Calculated properties

cubic Ba$_{2}$BiTaO$_{6}$ (Fm$\bar{3}$m, #225); r2SCANh; V/N 15.8 Å³/atom
Cs3CuRhO5 (C2/m); DFT-r2SCAN; magnetic moment 0.00 Bohr magnetons per atom
rhombohedral Cs$_{2}$Mn$_{2}$O(AsO$_{4}$)$_{2}$ (R$\bar{3}$m, #166); r2SCAN+U; theoretical band gap 1.32 eV
rhombohedral K$_{2}$AgRhF$_{6}$ (R3, #146); DFT-r2SCAN; formation energy -2.21 eV/atom
cubic CsTlF$_{2}$ (Fd$\bar{3}$m, #227); PBE0; formation energy -2.21 eV/atom
Tl2InGaTe4 (I-42m); DFT-HSE06; theoretical smallest direct gap 1.02 eV [lab value: Tl2InGaTe4 (alloy, I4/mcm): band gap 0.88 eV (photocurrent spectrum)]
trigonal Hg$_{3}$Mn$_{2}$Te$_{2}$Cl$_{6}$ (P$\bar{3}$m1, #164); r2SCAN+rVV10; magnetic moment 0.00 Bohr magnetons per atom
monoclinic LiMnCrO$_{3}$ (C2, #5); r2SCAN+U; calculated density 4.70 g/cc; decomposition energy (negative if stable) 29 meV per atom
tetragonal K$_{2}$BaSnTe$_{4}$ (I$\bar{4}$2m, #121); DFT-HSE06; theoretical band gap 1.57 eV
tetragonal Rb$_{4}$RhO$_{4}$ (I4/m, #87); DFT-r2SCAN; formation energy -1.27 eV/atom
orthorhombic PbCu$_{5}$O$_{6}$ (Imma, #74); DFT-r2SCAN; largest site-resolved magnetic moment 0.57 μ_B; magnetisation μ$_{0M}$ 0.00 T; magnetic energy difference ΔE = E$_{other}$ − E$_{FM}$ (lowest-energy other order) -55 meV per magnetic atom
monoclinic KYGeS4 (P21); DFT-r2SCAN; formation energy -1.46 eV/atom